Simulation summary

Sn2Ge7Si7 in No. 6, aluminum dopant on a tin site (Al_Sn) (next to 3 Ge and 1 Si), on 1 of 4 sublattice sites by DFT-HSE06 → energy of substitution 0.06 eV
(010) Ge3SiC4 surface in No. 8, thickness t = 6.5 Å by DFT-PBEsol → specific surface energy 0.90 J m⁻²
MnS2 in No. 164, two-dimensional (2D) nanosheet, 1L nanosheet by LDA (VWN) → net magnetization 0.96 μB per atom
Sr2WO5 in C2 by DFT-PBEsol → Debye temperature from elastic constants 264.7 K
face-centered cubic Au by DFT-r2SCAN → volume 17.6 Å^3/atom [lab value: volume 16.88 Å³/atom (293 K, diffraction)]
Ba2Pd3AgSb4 in P-4m2, neutral Pd vacancy (4-fold site), 30-atom cell, from the pure elements by DFT-r2SCAN → formation energy 0.91 eV
(100) HfNb2TiO8 surface in No. 44, thickness t = 10.1 Å by DFT-PBEsol (remark: doubtful: a label or description may not fit the structure that was computed) → work function Φ 4.04 eV
C40 NbSi2, scandium dopant on a niobium site (Sc_Nb), 11.1% Sc-doped by DFT (LDA) → density of states within about 0.4 eV of the Fermi energy 0.297 states/eV per atom
Pt7PdGe3Si5 in No. 6 by r²SCAN+SOC → density of states within about 0.4 eV of the Fermi energy 0.256 states/eV per atom
(100) KSnH surface in No. 40, thickness t = 11.7 Å by TASK → computed direct gap Eg,dir 0.659 eV
Mg3RhPt2 in P-3m1, (10-10) surface, 11.4 Å film by r²SCAN+SOC (remark: doubtful: it includes the strain energy of another functional's geometry) → specific surface energy 1.90 J m⁻²
Fe4Pt2Pd2Ni, slab cut parallel to the (100) plane, around 11 Å in thickness, indices relative to the ordered structure's axes, outermost Pd exchanged for Ag by DFT-PBEsol → highest spin moment of any atom 2.965 μB